First-principles data

[HSE06 hybrid DFT] CrO8Sn2Ta in Immm: crystallographic density Dx = 7.246 g cm⁻³, mean nearest-neighbour distance = 1.989 angstrom, unit-cell edge length a = 6.576 angstrom, b = 6.673 angstrom, lattice parameter c = 12.50 angstrom, average nearest-neighbor distance at the 6-coordinate Cr site = 2.009 angstrom
[DFT (PBEsol)] AlMn2Si in I4/mmm, spins alternating (110) planes: crystallographic density Dx = 5.940 g cm⁻³, mean nearest-neighbour distance = 2.468 angstrom
[r2SCAN meta-GGA] CGe2Si5 in Pmm2: crystallographic density Dx = 3.462 g cm⁻³, mean nearest-neighbour distance = 2.235 angstrom, unit-cell edge length a = 3.679 angstrom, b = 3.687 angstrom, lattice parameter c = 10.53 angstrom, average nearest-neighbor distance at the 4-coordinate C site = 2.087 angstrom
[r2SCAN meta-GGA] O9SrTa7 in P4/mmm: crystallographic density Dx = 11.60 g cm⁻³, mean nearest-neighbour distance = 2.128 angstrom, unit-cell edge length a = 4.181 angstrom, lattice parameter c = 12.28 angstrom, average nearest-neighbor distance at the 12-coordinate Sr site = 2.865 angstrom
[r2SCAN meta-GGA] Ag2CaSe4 in I41/a: crystallographic density Dx = 5.499 g cm⁻³, mean nearest-neighbour distance = 2.580 angstrom, unit-cell edge length a = 7.485 angstrom, average nearest-neighbor distance at the 2-coordinate Se site = 2.517 angstrom
[HSE06 hybrid DFT] AsBrSr2 in R-3m: crystallographic density Dx = 4.093 g cm⁻³, mean nearest-neighbour distance = 3.148 angstrom, unit-cell edge length a = 4.557 angstrom, lattice parameter c = 22.34 angstrom, average nearest-neighbor distance at the 6-coordinate Br site = 3.398 angstrom
[rev-vdW-DF2] FeH2O2 in C2/m (remark: not the ground state): crystallographic density Dx = 3.651 g cm⁻³, mean nearest-neighbour distance = 1.210 angstrom, unit-cell edge length a = 5.681 angstrom, b = 3.206 angstrom, lattice parameter c = 4.488 angstrom, cell angle beta (conventional cell) = 90.75 deg [experiment: FeH2O2 (C6 type, P-3m1): density 3.4 g/cm³]
[HSE06 hybrid DFT] Nb2O8Pb3 in R-3m: crystallographic density Dx = 7.323 g cm⁻³, mean nearest-neighbour distance = 1.983 angstrom, unit-cell edge length a = 6.058 angstrom, lattice parameter c = 20.02 angstrom, mean distance between the Pb site and its first-shell neighbors = 2.540 angstrom
[r2SCAN meta-GGA] Cd2Cu4MgMn in P4/mmm: crystallographic density Dx = 7.746 g cm⁻³, mean nearest-neighbour distance = 2.675 angstrom, unit-cell edge length a = 4.401 angstrom, lattice parameter c = 6.179 angstrom, mean distance between the Cd site and its first-shell neighbors = 2.802 angstrom
[DFT (PBEsol)] B2 MnNi in Pm-3m (remark: doubtful: the cell's symmetry or starting geometry may have kept it from a lower structure): crystallographic density Dx = 8.211 g cm⁻³, mean nearest-neighbour distance = 2.462 angstrom, unit-cell edge length a = 2.843 angstrom, average nearest-neighbor distance at the 12-coordinate Ni site = 2.589 angstrom [experiment: a = 2.98 Å (diffraction)]
[DFT (PBEsol)] Co4FeNi in P6/mmm: crystallographic density Dx = 9.084 g cm⁻³, mean nearest-neighbour distance = 2.311 angstrom, unit-cell edge length a = 3.915 angstrom, lattice parameter c = 4.823 angstrom, average nearest-neighbor distance at the 14-coordinate Ni site = 2.543 angstrom
[r2SCAN+rVV10] ordered HfSSe0.5Te0.5 in Pm: crystallographic density Dx = 6.844 g cm⁻³, mean nearest-neighbour distance = 2.598 angstrom, unit-cell edge length a = 6.294 angstrom, b = 3.649 angstrom, lattice parameter c = 7.052 angstrom, cell angle beta (conventional cell) = 109.9 deg